crystal  symmetry  method  calculated band gap [eV]  experiment
C3O3N3Br3  Fmm2  r²SCAN+D4  2.81  -
cinnabar-type mercury(II) oxide  -  HSE  2.42  HgO (Pnma): band gap = 1.9 eV (powder)
Ca2MgP2  Pmc21  HSE  2.00  -
AuNbI6  Cc  HSE  1.14  -